{"compound": "beta-Si3N4", "system": "biaxially strained by +1.5% in the (0001) plane, cell otherwise fixed", "method": "DFT (PBE)", "remark": "without LO-TO splitting", "highest Γ-point phonon frequency [1/cm]": 992, "measured": "unstrained Si3N4 (beta, P63/m): highest zone-centre phonon = 1045 cm⁻¹ (ceramic, 300 K, micro-Raman)"}
{"compound": "In4GaAs2Sb3", "space_group": "I-4m2", "method": "r2SCAN meta-GGA", "average volume per atom [A^3/atom]": 31.1}
{"compound": "Co6Zn2CSe", "space_group": "P4/mmm", "method": "MACE-MPA-0 (machine-learned potential)", "average volume per atom [A^3/atom]": 13.2}
{"compound": "NaAlH4", "space_group": "I41/a, no. 88", "system": "-1.5% isotropic strain within the (001) plane", "method": "PBE+D3", "E_strain [meV per atom]": 1.058, "average in-plane stress (tensile positive) [GPa]": -0.776}